delafossite CuFeO2 (space group R-3m), temperature: 300 / Boltzmann equation in r2SCAN+U (remark: without scattering by spins) / κl,avg at room temperature from r²SCAN+U: 22.6 W/m-K / lattice thermal conductivity along the least conductive direction at room temperature (BTE, r2SCAN+U): 16.97 W/m-K / lattice thermal conductivity anisotropy κ_max/κ_min at room temperature (r2SCAN+U, BTE): 2.00 [expt.: thermal conductivity 8.6 W/(m K) (301 K)]
orthorhombic BaLu₂MnO₅ (space group #62), temperature: 300 / Boltzmann equation in r2SCAN+U (remark: without scattering by spins) / κl,avg at room temperature from r²SCAN+U: 3.65 W/m-K / lattice thermal conductivity along the least conductive direction at room temperature (BTE, r2SCAN+U): 3.35 W/m-K / lattice thermal conductivity anisotropy κ_max/κ_min at room temperature (r2SCAN+U, BTE): 1.27
tetragonal K₂NiO₂ (space group #139), temperature: 300 / Boltzmann equation in r2SCAN+U (remark: without scattering by spins) / κl,avg at room temperature from r²SCAN+U: 3.64 W/m-K / lattice thermal conductivity along the least conductive direction at room temperature (BTE, r2SCAN+U): 3.17 W/m-K / lattice thermal conductivity anisotropy κ_max/κ_min at room temperature (r2SCAN+U, BTE): 1.45
rhombohedral MgNiO₃ (space group #148), temperature: 300 / Boltzmann equation in r2SCAN+U / κl,avg at room temperature from r²SCAN+U: 24.5 W/m-K / lattice thermal conductivity along the least conductive direction at room temperature (BTE, r2SCAN+U): 18.83 W/m-K / lattice thermal conductivity anisotropy κ_max/κ_min at room temperature (r2SCAN+U, BTE): 1.45 / mean phonon Γ/ω at room temperature (r2SCAN+U BTE): 0.72 % / off-diagonal share of the phonon thermal conductivity at room temperature in an r2SCAN+U BTE calculation: 1.07 %
NiMo(BO3)2 (space group R-3), temperature: 300 / Boltzmann equation in r2SCAN+U (remark: without scattering by spins) / κl,avg at room temperature from r²SCAN+U: 17.4 W/m-K / lattice thermal conductivity along the least conductive direction at room temperature (BTE, r2SCAN+U): 14.94 W/m-K / lattice thermal conductivity anisotropy κ_max/κ_min at room temperature (r2SCAN+U, BTE): 1.24
tetragonal Mg₄NiO₅ (space group #139), temperature: 300 / Boltzmann equation in r2SCAN+U (remark: without scattering by spins) / κl,avg at room temperature from r²SCAN+U: 30.7 W/m-K / lattice thermal conductivity along the least conductive direction at room temperature (BTE, r2SCAN+U): 23.82 W/m-K / lattice thermal conductivity anisotropy κ_max/κ_min at room temperature (r2SCAN+U, BTE): 1.43
trigonal CuBe₄CoO₆ (space group #164), temperature: 300 / Boltzmann equation in r2SCAN+U / κl,avg at room temperature from r²SCAN+U: 125.8 W/m-K / lattice thermal conductivity along the least conductive direction at room temperature (BTE, r2SCAN+U): 44.20 W/m-K / lattice thermal conductivity anisotropy κ_max/κ_min at room temperature (r2SCAN+U, BTE): 3.77 / mean phonon Γ/ω at room temperature (r2SCAN+U BTE): 0.49 % / off-diagonal share of the phonon thermal conductivity at room temperature in an r2SCAN+U BTE calculation: 0.39 %
trigonal CuBe₂AlO₄ (space group #164), temperature: 300 / Boltzmann equation in r2SCAN+U / κl,avg at room temperature from r²SCAN+U: 87.0 W/m-K / lattice thermal conductivity along the least conductive direction at room temperature (BTE, r2SCAN+U): 55.22 W/m-K / lattice thermal conductivity anisotropy κ_max/κ_min at room temperature (r2SCAN+U, BTE): 1.86 / mean phonon Γ/ω at room temperature (r2SCAN+U BTE): 0.58 % / off-diagonal share of the phonon thermal conductivity at room temperature in an r2SCAN+U BTE calculation: 0.34 %
rhombohedral Ba₃Cu₂₆O₁₆ (space group #155), temperature: 300 / Boltzmann equation in r2SCAN+U / κl,avg at room temperature from r²SCAN+U: 0.72 W/m-K / lattice thermal conductivity along the least conductive direction at room temperature (BTE, r2SCAN+U): 0.70 W/m-K / lattice thermal conductivity anisotropy κ_max/κ_min at room temperature (r2SCAN+U, BTE): 1.07 / mean phonon Γ/ω at room temperature (r2SCAN+U BTE): 4.27 % / off-diagonal share of the phonon thermal conductivity at room temperature in an r2SCAN+U BTE calculation: 49.93 %
tetragonal CaThV₂O₈ (space group #82), temperature: 300 / Boltzmann equation in r2SCAN+U / κl,avg at room temperature from r²SCAN+U: 4.07 W/m-K / lattice thermal conductivity along the least conductive direction at room temperature (BTE, r2SCAN+U): 3.40 W/m-K / lattice thermal conductivity anisotropy κ_max/κ_min at room temperature (r2SCAN+U, BTE): 1.29 / mean relative phonon linewidth at room temperature (r2SCAN+U): 2.0 % / off-diagonal share of the phonon thermal conductivity at room temperature in an r2SCAN+U BTE calculation: 8.99 %
cubic Cu₃WO₆ (space group #205), temperature: 300 / Boltzmann equation in r2SCAN+U (remark: without scattering by spins) / κl,avg at room temperature from r²SCAN+U: 1.57 W/m-K / lattice thermal conductivity along the least conductive direction at room temperature (BTE, r2SCAN+U): 1.57 W/m-K / lattice thermal conductivity anisotropy κ_max/κ_min at room temperature (r2SCAN+U, BTE): 1.00
VO (space group P63/mmc), temperature: 300 / Boltzmann equation in r2SCAN+U (remark: without scattering by spins) / κl,avg at room temperature from r²SCAN+U: 57.4 W/m-K / lattice thermal conductivity along the least conductive direction at room temperature (BTE, r2SCAN+U): 55.74 W/m-K / lattice thermal conductivity anisotropy κ_max/κ_min at room temperature (r2SCAN+U, BTE): 1.09
trigonal Pt₂TiO₆ (space group #150), temperature: 300 / Boltzmann equation in r2SCAN+U / κl,avg at room temperature from r²SCAN+U: 27.0 W/m-K / lattice thermal conductivity along the least conductive direction at room temperature (BTE, r2SCAN+U): 23.86 W/m-K / lattice thermal conductivity anisotropy κ_max/κ_min at room temperature (r2SCAN+U, BTE): 1.40 / mean phonon Γ/ω at room temperature (r2SCAN+U BTE): 0.64 % / off-diagonal share of the phonon thermal conductivity at room temperature in an r2SCAN+U BTE calculation: 1.45 %
trigonal Mg₄VO₅ (space group #164), temperature: 300 / Boltzmann equation in r2SCAN+U (remark: without scattering by spins) / κl,avg at room temperature from r²SCAN+U: 26.6 W/m-K
delafossite cuprous chromite, temperature: 300 / Boltzmann equation in r2SCAN+U (remark: without scattering by spins) / κl,avg at room temperature from r²SCAN+U: 68.0 W/m-K / lattice thermal conductivity along the least conductive direction at room temperature (BTE, r2SCAN+U): 63.73 W/m-K / lattice thermal conductivity anisotropy κ_max/κ_min at room temperature (r2SCAN+U, BTE): 1.20 [expt.: thermal conductivity 5.5 W/(m K) (polycrystal, 300 K)]
triclinic Cs₅NiO₂(O₂)₂ (space group #1), temperature: 300 / Boltzmann equation in r2SCAN+U (remark: without scattering by spins) / κl,avg at room temperature from r²SCAN+U: 1.17 W/m-K / lattice thermal conductivity along the least conductive direction at room temperature (BTE, r2SCAN+U): 0.43 W/m-K / lattice thermal conductivity anisotropy κ_max/κ_min at room temperature (r2SCAN+U, BTE): 5.90
cubic Mn₄B₆O₁₃ (space group #217), temperature: 300 / Boltzmann equation in r2SCAN+U (remark: without scattering by spins) / κl,avg at room temperature from r²SCAN+U: 17.4 W/m-K / lattice thermal conductivity along the least conductive direction at room temperature (BTE, r2SCAN+U): 17.37 W/m-K / lattice thermal conductivity anisotropy κ_max/κ_min at room temperature (r2SCAN+U, BTE): 1.00
rhombohedral AlMo(BO₃)₂ (space group #148), temperature: 300 / Boltzmann equation in r2SCAN+U (remark: without scattering by spins) / κl,avg at room temperature from r²SCAN+U: 32.7 W/m-K / lattice thermal conductivity along the least conductive direction at room temperature (BTE, r2SCAN+U): 27.10 W/m-K / lattice thermal conductivity anisotropy κ_max/κ_min at room temperature (r2SCAN+U, BTE): 1.31
monoclinic TlCuO (space group #15), temperature: 300 / Boltzmann equation in r2SCAN+U / κl,avg at room temperature from r²SCAN+U: 0.52 W/m-K / lattice thermal conductivity along the least conductive direction at room temperature (BTE, r2SCAN+U): 0.40 W/m-K / lattice thermal conductivity anisotropy κ_max/κ_min at room temperature (r2SCAN+U, BTE): 1.57 / mean phonon Γ/ω at room temperature (r2SCAN+U BTE): 7.30 % / off-diagonal share of the phonon thermal conductivity at room temperature in an r2SCAN+U BTE calculation: 41.00 %
Dy2MoO6 (space group C2/c), temperature: 300 / Boltzmann equation in r2SCAN+U / κl,avg at room temperature from r²SCAN+U: 2.87 W/m-K / lattice thermal conductivity along the least conductive direction at room temperature (BTE, r2SCAN+U): 2.44 W/m-K / lattice thermal conductivity anisotropy κ_max/κ_min at room temperature (r2SCAN+U, BTE): 1.43 / mean relative phonon linewidth at room temperature (r2SCAN+U): 2.3 % / off-diagonal share of the phonon thermal conductivity at room temperature in an r2SCAN+U BTE calculation: 19.04 %